With rVV10, we obtain for WPtS4 [P2/m] (at 1 GPa) a volume of 19 Å³ per atom. Calculations on ordered Ge<sub>0.125</sub>Si<sub>0.875</sub> [Amm2] (under 4.5 GPa) with DFT-PBEsol yield a volume of 19 Å³ per atom. With MS2, we obtain for rock-salt InN [Fm-3m] (-2.25% biaxial strain parallel to (001)) a volume of 12 Å³ per atom. Measurements on unstrained InN (P63mc) find a volume of 15.39 Å³/atom (diffraction). Calculations on Cs2 O6 S1 Se1 Zn1 [R-3m] (R-3m ordering, 0% unlike pairs) with DFT-PBEsol yield a volume of 17 Å³ per atom. With DFT-PBEsol, we obtain for rock-salt KCl [Fm-3m] a volume of 30 Å³ per atom. When it is measured, the volume is 31.08 Å³/atom (298 K, diffraction). With PET-MAD-S 1.6 (machine-learned potential), we obtain for ordered Na<sub>0.5</sub>Li<sub>0.5</sub>AsF<sub>6</sub> [R-3m] (under 4.5 GPa) a volume of 13 Å³ per atom. With SevenNet-l3i5 (machine-learned potential), we obtain for Ba1 Li1 O6 Pr1 Te1 [F-43m] a volume of 13 Å³ per atom. With rev-vdW-DF2, we obtain for Mo2 Re1 Te8 Ti1 [P-6m2] a volume of 26 Å³ per atom. Calculations on lautite (CuAsS) with DFT (r2SCAN) yield a volume of 19 Å³ per atom. Experiment gives it a volume of 19.37 Å³/atom (diffraction). With DFT-PBE, we obtain for CsTiSSe [Pmm2] a volume of 34 Å³ per atom. With DFT (r2SCAN), we obtain for B1 N1 [F-43m] a volume of 6 Å³ per atom. In experiments on it, the volume is 5.91 Å³/atom (diffraction). With DFT (LDA), we obtain for ordered Sn<sub>0.5</sub>Si<sub>0.5</sub>O<sub>2</sub> [P-42<sub>1</sub>m] a volume of 10 Å³ per atom.